{"compound": "Pt3Hg", "space_group": "Pm-3m", "system": "+1.6% biaxial strain in the (111) plane", "method": "DFT-PBEsol", "remark": "without LO-TO splitting", "highest-frequency Γ mode without LO–TO splitting [cm^-1]": 176}
{"compound": "Ni2Cu3", "space_group": "C2/m", "system": "biaxial ε∥ = -2%, (001) plane", "method": "DFT-PBE", "a-axis lattice constant [Å]": 7.807, "cell length b [Å]": 3.523, "c-axis lattice parameter [Å]": 5.605, "density [g/cm^3]": 9.057, "average nearest-neighbor distance ⟨dNN⟩ [Å]": 2.475, "minimum first-shell coordination distance d_min of Cu [Å]": 2.481}
{"compound": "PbPd2O3", "space_group": "Cmmm", "method": "WC", "DOS near EF (about ±0.2 eV) [states/eV per atom]": 0.658}
{"compound": "K2BiCPO7", "space_group": "P2_1/m", "system": "+4.5% strain along the [100] axis, no transverse cell relaxation", "method": "DFT-PBEsol", "remark": "doubtful", "hole effective mass (harmonic mean over directions) [mₑ]": 1.520}
{"compound": "Zn2MnSi", "space_group": "Fm-3m", "system": "pressure: 12 GPa", "method": "DFT-r2SCAN", "degree of spin polarisation around EF [%]": -31.36, "max. atomic spin moment ms [μB]": 3.637}
{"compound": "Ge5STe4", "space_group": "I4/mmm", "method": "PET-MAD-S 1.6 (machine-learned potential)", "volume [A^3/atom]": 25.4}
{"compound": "PtPdSi2", "space_group": "P2_1/m", "system": "biaxial ε∥ = -2%, (010) plane", "method": "PET-OMat-S (machine-learned potential)", "remark": "without LO-TO splitting", "highest-frequency Γ mode without LO–TO splitting [cm^-1]": 396}
{"compound": "LiSbSe2", "system": "2D slab, strained +2% along both in-plane axes", "method": "DFT-PBE", "remark": "without LO-TO splitting", "highest-frequency Γ mode without LO–TO splitting [cm^-1]": 276}
{"compound": "Be2RuPt", "space_group": "P4/mmm", "method": "CHGNet 0.3.0 (machine-learned potential)", "wavenumber of the lowest-lying optical phonon at the Brillouin zone centre (negative if imaginary) [cm^-1]": 58.02}
{"compound": "TiTa2NbC4", "space_group": "P2/m", "system": "+1.6% uniaxial strain along [010]", "method": "MACE-MPA-0 (machine-learned potential)", "strain-induced change in total energy [meV atom⁻¹]": 4.200, "uniaxial normal stress (compression negative) [GPa]": 7.605}
{"compound": "BaCaSn2O6", "space_group": "P4/mmm", "method": "rigid-ion Morse (force field)", "wavenumber of the lowest-lying optical phonon at the Brillouin zone centre (negative if imaginary) [cm^-1]": -42.34}
{"compound": "NbMoN2", "space_group": "P4/mmm", "method": "DFT-PBEsol", "volume [A^3/atom]": 10.2}
{"compound": "CrC", "space_group": "P-6m2", "system": "on the lattice of WC", "method": "DFT-PBEsol", "DOS near EF (about ±0.2 eV) [states/eV per atom]": 0.443, "mean Fermi speed [10⁵ m/s]": 2.814, "Hill shear modulus [GPa]": 126.4, "polycrystalline Young's modulus (Hill) [GPa]": 265.4, "elastic modulus C11 [GPa]": 249.3, "elastic modulus C12 [GPa]": 8.69}
{"compound": "MgGeSi2N4", "space_group": "I-4", "method": "PET-OMat-S (machine-learned potential)", "wavenumber of the lowest-lying optical phonon at the Brillouin zone centre (negative if imaginary) [cm^-1]": 99.85}
{"compound": "AgAsO2", "space_group": "P4mm", "system": "pressure: 1.5 GPa", "method": "DFT (LDA)", "remark": "doubtful", "DOS near EF (about ±0.2 eV) [states/eV per atom]": 0.110}
{"compound": "SnSi3S8", "space_group": "C2", "system": "shear strain of +3.6% between the [010] and [001] directions", "method": "DFT-r2SCAN", "me* [mₑ]": 0.65}
{"compound": "Si5Ge3", "space_group": "P-43m", "system": "-2.25% uniaxial strain parallel to [110]", "method": "DFT-PBEsol", "theoretical energy gap [eV]": 0.15}
{"compound": "LiMnPO4", "space_group": "P-42_1m", "method": "r²SCAN0", "remark": "not the ground state; doubtful: it includes the strain energy of another functional's geometry", "energy relative to the ordered I-4 structure [meV atom⁻¹]": 37.70}
{"compound": "Ta3TiC4", "space_group": "Cmmm", "method": "DFT-r2SCAN", "DOS near EF (about ±0.2 eV) [states/eV per atom]": 0.304}
{"compound": "Zr3NbC4", "space_group": "R-3m", "system": "-1% biaxial strain in the (0001) plane", "method": "DFT-PBEsol", "DOS near EF (about ±0.2 eV) [states/eV per atom]": 0.267, "strain-induced change in total energy [meV atom⁻¹]": 4.314, "average in-plane stress (tensile positive) [GPa]": -5.514}
{"compound": "rock-salt InSe", "method": "DFT-PBEsol", "a-axis lattice constant [Å]": 5.805, "density [g/cm^3]": 6.581, "average nearest-neighbor distance ⟨dNN⟩ [Å]": 2.902, "measured": "InSe (phase not stated): density 5.55 g/cm³"}
{"compound": "alpha-WP2", "system": "pressure: 6 GPa", "method": "DFT-r2SCAN", "volume [A^3/atom]": 14.3, "measured": "WP2 (C2/m) at ambient pressure: volume 14.60 Å³/atom (diffraction)"}
{"compound": "RbLi2MnO3", "space_group": "Pmmn", "method": "PBE+U", "volume [A^3/atom]": 17.6}
{"compound": "Mg2InGaO5", "space_group": "P6_3/mmc", "method": "SevenNet-l3i5 (machine-learned potential)", "formation energy per atom [eV/atom]": -2.16}
{"compound": "Ge3Si3N8", "space_group": "R-3m", "system": "biaxial ε∥ = +1%, (0001) plane", "method": "HSE06@PBE", "theoretical energy gap [eV]": 2.78}
{"compound": "ZrMoN2", "space_group": "P-6m2", "method": "DFT-PBE", "density [g/cm^3]": 6.932, "average nearest-neighbor distance ⟨dNN⟩ [Å]": 2.107, "a-axis lattice constant [Å]": 3.650, "c-axis lattice parameter [Å]": 4.468, "average distance from the Zr site to its 4 nearest neighbors [Å]": 2.139}
{"compound": "ZnTe", "space_group": "P6_422", "system": "(0001)-plane biaxial strain: +2.25%, cell clamped out of plane", "method": "DFT-r2SCAN", "remark": "without LO-TO splitting", "highest-frequency Γ mode without LO–TO splitting [cm^-1]": 174, "measured": "unstrained ZnTe (zinc blende, F-43m): highest zone-centre phonon 177 cm⁻¹ (single crystal, 300 K, off-resonance Raman)"}
{"compound": "TaNbC2", "space_group": "R-3m", "system": "-1.5% uniaxial strain parallel to [1-100]", "method": "PET-OMAD-S (machine-learned potential)", "strain-induced change in total energy [meV atom⁻¹]": 2.480, "uniaxial normal stress (compression negative) [GPa]": -4.804}
{"compound": "Ag3Au3Sn2", "space_group": "Pm", "method": "DFT-PBEsol", "DOS near EF (about ±0.2 eV) [states/eV per atom]": 0.297}
{"compound": "Pd5IrGeSi2", "space_group": "Amm2", "system": "biaxial ε∥ = -1.5%, (010) plane", "method": "DFT-r2SCAN", "volume [A^3/atom]": 14.5}
{"compound": "PtCuAl2", "space_group": "P4mm", "method": "MACE-MPA-0 (machine-learned potential)", "wavenumber of the lowest-lying optical phonon at the Brillouin zone centre (negative if imaginary) [cm^-1]": 95.59}
{"compound": "V2CO2", "system": "2D slab", "method": "DFT-PBEsol", "DOS near EF (about ±0.2 eV) [states/eV per atom]": 0.322}